Computed values

Calculations on Ag2 Co1 Cu1 (space group No. 10) (+1.6% biaxial strain in the (010) plane) with PBEsol yield a mean atomic volume of 14.2 Å³/atom.

Calculations on β-Ag2Te (space group P21/c) with r²SCAN yield a mean atomic volume of 23.0 Å³/atom. When Ag2Te (P21/c) is measured, the volume is 22.56 Å³/atom (297 K, diffraction).

With BLYP, we obtain for C1 Ga1 Li1 (space group No. 216) a mean atomic volume of 10.8 Å³/atom.

Calculations on Ta3CN2 (space group C2/m) (-0.5% uniaxial strain along [100]) with PBEsol yield a mean atomic volume of 10.7 Å³/atom.

Calculations on La2CrO6 (space group I-42m) (-1% biaxial strain in the (001) plane) with WC yield a mean atomic volume of 15.5 Å³/atom. Measurements on unstrained La2CrO6 (C2/c) find a volume of 14.26 Å³/atom (diffraction).

With PBE, we obtain for NaCl-type GaN a mean atomic volume of 9.7 Å³/atom. As measured, GaN (P63mc) has a volume of 11.52 Å³/atom (diffraction).

Calculations on O4 Si1 Ti1 (space group No. 150) with PBEsol yield a mean atomic volume of 19.0 Å³/atom.

With PBEsol, we obtain for As2 C1 Ca3 Ta1 (space group No. 187) a mean atomic volume of 22.2 Å³/atom.

With PET-MAD-S 1.6 (machine-learned potential), we obtain for rhombohedral BiAlO3 (space group R3c) a mean atomic volume of 11.1 Å³/atom.

With rev-vdW-DF2, we obtain for WNb3S7Se (space group P3m1) (at 1.5 GPa) a mean atomic volume of 18.8 Å³/atom.

Calculations on Ge2 Sb1 Sc1 Te5 (space group No. 156) (-1% biaxial strain in the (0001) plane) with rev-vdW-DF2 yield a mean atomic volume of 28.8 Å³/atom.

Calculations on B5AlN6 (space group R3) (+2% uniaxial strain along [0001]) with GFN1-xTB (tight binding) yield a mean atomic volume of 6.9 Å³/atom.

Calculations on ZrTe2 (space group P-3m1) (+0.75% biaxial strain in the (0001) plane) with LDA yield a mean atomic volume of 28.0 Å³/atom.

Calculations on Be3Cd4SeTe6 (space group Cm) with PBEsol yield a mean atomic volume of 27.6 Å³/atom.

With PBEsol, we obtain for S (space group Pm-3m) (at 4.5 GPa) a mean atomic volume of 15.7 Å³/atom. As measured, S (Fddd) at ambient pressure has a volume of 25.76 Å³/atom (298 K, diffraction).

Calculations on tetragonal HfO2 (-3% biaxial strain in the (001) plane) with PBE yield a mean atomic volume of 10.7 Å³/atom. Measurements on unstrained HfO2 (P21/c) find a volume of 11.53 Å³/atom (diffraction).

With PET-OMat-S (machine-learned potential), we obtain for C1 N3 Ti4 (space group No. 65) (-0.8% biaxial strain in the (010) plane) a mean atomic volume of 9.6 Å³/atom.

With PBEsol, we obtain for HfWCoSi2 (space group I-4m2) (+3% biaxial strain in the (001) plane) a mean atomic volume of 15.1 Å³/atom.

With GFN1-xTB (tight binding), we obtain for C1 Si4 (space group No. 8) (-0.5% biaxial strain in the (0001) plane) a mean atomic volume of 17.3 Å³/atom.

Calculations on Mo1 S5 Zr1 (space group No. 6) (at 2 GPa) with PBE (remark: doubtful: the cell's symmetry or starting geometry may have kept it from a lower structure) yield a mean atomic volume of 23.1 Å³/atom.

With PBE, we obtain for Ni3 Pd1 Si8 (space group No. 65) a mean atomic volume of 14.3 Å³/atom.

With PBE+D3(BJ), we obtain for Pt1 S1 Te1 (space group No. 187) a mean atomic volume of 20.5 Å³/atom.

Calculations on C6 Si1 Ta5 V2 (space group No. 160) with r²SCAN yield a mean atomic volume of 11.4 Å³/atom.

With PET-MAD-S 1.6 (machine-learned potential), we obtain for La1 Mg3 (space group No. 225) a mean atomic volume of 26.1 Å³/atom. When it is measured, the volume is 26.29 Å³/atom (diffraction).